DFT results

| Compound | Symmetry | System | experimental value | Theory | Mean atomic volume [Å³/atom] |
|---|---|---|---|---|---|
| Ba$_2$TiSnO$_6$ | Fm$\bar{3}$m | -2.4% (001) biaxial strain | - | PET-OMat-S (machine-learned potential) | 13 |
| H2SnMoO6 | R-3 | - | - | PET-OMAD-S (machine-learned potential) | 9 |
| B2 CoGa | - | - | volume = 11.98 Å³/atom (diffraction) | GGA-PBEsol | 12 |
| SbNbO4 | Pnna | - | SbNbO4 (Pna21): volume = 13.47 Å³/atom (diffraction) | GGA-PBEsol | 14 |